polydymite (trinickel tetrasulfide), +3% uniaxial strain along [111]; DFT (r2SCAN); V/N: 15.0 A^3/atom; vs expt.: unstrained Ni3S4 (Fd-3m): volume 15.10 Å³/atom (diffraction)
Al1 C3 Ta1 Zr1 (space group #12); DFT (PBE); V/N: 11.4 A^3/atom
WSiC2 (space group P3m1), +1% uniaxial strain along [11-20]; DFT (LDA); V/N: 11.4 A^3/atom
WSi (space group P-6m2); DFT (PBE); V/N: 15.1 A^3/atom
As1 Mn1 P1 W1 (space group #156); DFT (PBEsol) (remark: not the ground state); V/N: 14.1 A^3/atom
ordered Cd<sub>0.5</sub>Hg<sub>0.5</sub>Te<sub>0.875</sub>Se<sub>0.125</sub> (space group #156), +0.8% biaxial strain in the (10-10) plane; SevenNet-l3i5 (machine-learned potential); V/N: 36.3 A^3/atom
ordered Mg<sub>2</sub>Si<sub>0.5</sub>Ge<sub>0.5</sub> (space group #166), +1.6% biaxial strain in the (0001) plane; DFT (LDA); V/N: 21.6 A^3/atom
Al2 O6 Sc1 Y1 (space group #123); DFT (PBEsol); V/N: 9.7 A^3/atom
orthorhombic perovskite sodium zinc fluoride; DFT (PBEsol); V/N: 11.7 A^3/atom; vs expt.: volume 11.72 Å³/atom (293 K, diffraction)
Br1 N2 Sc1 V2 (space group #187); DFT (PBEsol); V/N: 12.6 A^3/atom
Al1 Ga1 N1 P1 (space group #8), -3% biaxial strain in the (010) plane; DFT (PBEsol); V/N: 14.4 A^3/atom
Si2GeSn (space group P3m1), at 4 GPa; DFT (PBE); V/N: 23.5 A^3/atom
Se4 Sn1 Ti1 (space group #10); optB88-vdW; V/N: 25.3 A^3/atom
Rh (space group Fm-3m), at 12 GPa; PET-OMAD-S (machine-learned potential); V/N: 13.0 A^3/atom; vs expt.: Rh (Fm-3m) at ambient pressure: volume 13.75 Å³/atom (diffraction)
O12 Sb3 Sr5 (space group #2), +1.6% uniaxial strain along [010]; DFT (PBE); V/N: 14.9 A^3/atom
Ge11 Pb5 (space group #156), +1% biaxial strain in the (0001) plane; DFT (r2SCAN); V/N: 28.7 A^3/atom
Cs2HgS2 (space group Pbam), -1.2% biaxial strain in the (010) plane; DFT (PBEsol); V/N: 35.7 A^3/atom
YF3 (space group Fm-3m); WC; V/N: 10.5 A^3/atom; vs expt.: YF3 (Pnma): volume 11.96 Å³/atom (diffraction)
B8 Gd1 Ir2 Sm1 (space group #139); PBE+U; V/N: 11.3 A^3/atom
anatase-type ZrO2 (space group I41/amd); DFT (PBE); V/N: 14.6 A^3/atom; vs expt.: ZrO2 (P21/c): volume 11.88 Å³/atom (diffraction)
Mo1 Re1 S3 Se1 (space group #156), +3% uniaxial strain along [1-100]; PBE+D3(BJ); V/N: 17.8 A^3/atom
cuprous oxide (Cu<sub>2</sub>O) (space group #224); DFT (PBE); V/N: 13.5 A^3/atom; vs expt.: volume 12.96 Å³/atom (diffraction)
Bi1 Cu1 Se2 (space group #166); PET-OMat-S (machine-learned potential); V/N: 22.6 A^3/atom
Nb1 O8 Ti2 W1 (space group #44), +2% uniaxial strain along [010]; DFT (PBE); V/N: 11.4 A^3/atom
Nb1 Se4 Zr1 (space group #164); PBE+D3(BJ); V/N: 22.3 A^3/atom
Pb2SiGeN4 (space group P3m1), +2% biaxial strain in the (0001) plane; PBE+D3(BJ); V/N: 16.3 A^3/atom
octalithium plumbate (Li<sub>8</sub>PbO<sub>6</sub>) (space group #148), +0.8% uniaxial strain along [0001]; SevenNet-0+D3(BJ) (machine-learned potential); V/N: 9.1 A^3/atom; vs expt.: unstrained Li8PbO6 (R-3): volume 9.24 Å³/atom (diffraction)
ordered In<sub>0.5</sub>Ga<sub>0.5</sub>As<sub>0.5</sub>Sb<sub>0.5</sub> (space group #8); r2SCAN+rVV10; V/N: 28.3 A^3/atom
Bi2 Fe1 O6 Ru1 (space group #146), -0.5% biaxial strain in the (0001) plane; PET-OMat-S (machine-learned potential); V/N: 13.2 A^3/atom
zinc metastannate (ZnSnO<sub>3</sub>) (space group #160), -1.2% biaxial strain in the (0001) plane; DFT (LDA); V/N: 11.3 A^3/atom
Mo4S6SeTe (space group Pm), at 8 GPa; SevenNet-l3i5+D3(BJ) (machine-learned potential); V/N: 16.7 A^3/atom
Al1 Nb2 Ta1 W4 (space group #123), +3.6% biaxial strain in the (110) plane; PET-MAD-S 1.6 (machine-learned potential); V/N: 17.1 A^3/atom